{"compound": "Nb₁₂Sn₃Sb", "space_group": "Pmmm", "method": "r2SCAN", "elastic shear modulus [GPa]": 46, "Young's modulus E [GPa]": 126}
{"compound": "LaMg₆Ge₂", "space_group": "C2/m", "method": "r2SCAN", "elastic shear modulus [GPa]": 29, "Young's modulus E [GPa]": 72}
{"compound": "orthorhombic ZnGeN2", "space_group": "Pna21", "method": "r2SCAN+rVV10", "elastic shear modulus [GPa]": 103, "Young's modulus E [GPa]": 262}
{"compound": "CaAs₂P", "space_group": "P1̄", "method": "r2SCAN", "elastic shear modulus [GPa]": 30, "Young's modulus E [GPa]": 74}
{"compound": "β-SiB₃", "method": "r2SCAN", "elastic shear modulus [GPa]": 139, "Young's modulus E [GPa]": 325}
{"compound": "PtTl₂", "space_group": "I4/mcm", "method": "r2SCAN", "elastic shear modulus [GPa]": 23, "Young's modulus E [GPa]": 63}
{"compound": "NiTeO₄", "space_group": "P2₁/c", "method": "r2SCAN+U", "elastic shear modulus [GPa]": 93, "Young's modulus E [GPa]": 235}
{"compound": "Te₂O₅", "space_group": "P2₁", "method": "r2SCAN", "elastic shear modulus [GPa]": 45, "Young's modulus E [GPa]": 105}
{"compound": "MnP-type NiGe", "method": "r2SCAN", "elastic shear modulus [GPa]": 71, "Young's modulus E [GPa]": 184}
{"compound": "La₂ZnNiO₆", "space_group": "R3̄", "method": "r2SCAN+U", "elastic shear modulus [GPa]": 62, "Young's modulus E [GPa]": 166}
{"compound": "ZnC₄H₂O₄·2H₂O", "space_group": "P2₁/c", "method": "r2SCAN+rVV10", "elastic shear modulus [GPa]": 23, "Young's modulus E [GPa]": 59}
{"compound": "ZrCuSiP", "space_group": "P4/nmm", "method": "r2SCAN", "elastic shear modulus [GPa]": 97, "Young's modulus E [GPa]": 237}
{"compound": "Cu2TeCl", "space_group": "P4mm", "method": "r2SCAN+rVV10", "elastic shear modulus [GPa]": 11, "Young's modulus E [GPa]": 28}
{"compound": "La₁₀Si₈O₃", "space_group": "P6/mmm", "method": "r2SCAN", "elastic shear modulus [GPa]": 51, "Young's modulus E [GPa]": 127}
{"compound": "Hf9W4B", "space_group": "P63/mmc", "method": "r2SCAN", "elastic shear modulus [GPa]": 77, "Young's modulus E [GPa]": 199}
{"compound": "V₂C", "space_group": "Pbcn", "method": "r2SCAN", "elastic shear modulus [GPa]": 125, "Young's modulus E [GPa]": 324}
{"compound": "Sn₃Ge", "space_group": "P4̄m2", "method": "r2SCAN", "elastic shear modulus [GPa]": 29, "Young's modulus E [GPa]": 72}
{"compound": "Zn₂AsI", "space_group": "I4̄2d", "method": "r2SCAN+rVV10", "elastic shear modulus [GPa]": 19, "Young's modulus E [GPa]": 50}
{"compound": "Ti₅Te₈", "space_group": "C2/m", "method": "r2SCAN", "elastic shear modulus [GPa]": 33, "Young's modulus E [GPa]": 80}
{"compound": "La₂Zr₂O₇", "space_group": "Fd3̄m", "method": "r2SCAN", "elastic shear modulus [GPa]": 89, "Young's modulus E [GPa]": 228, "measured": "shear modulus 94.2 GPa (pyrochlore, ceramic, 298 K, fully dense value, ultrasonic pulse-echo), Young's modulus 239 GPa (powder)"}
{"compound": "TaAl₂", "space_group": "Pnma", "method": "r2SCAN", "elastic shear modulus [GPa]": 95, "Young's modulus E [GPa]": 235}
{"compound": "TaNbTe4", "space_group": "P1", "method": "r2SCAN+rVV10", "elastic shear modulus [GPa]": 26, "Young's modulus E [GPa]": 65}
{"compound": "ZrTiC", "space_group": "C2/m", "method": "r2SCAN", "elastic shear modulus [GPa]": 68, "Young's modulus E [GPa]": 173}
{"compound": "Hf2Ti2N3", "space_group": "C2/m", "method": "PBEsol", "elastic shear modulus [GPa]": 136, "Young's modulus E [GPa]": 341}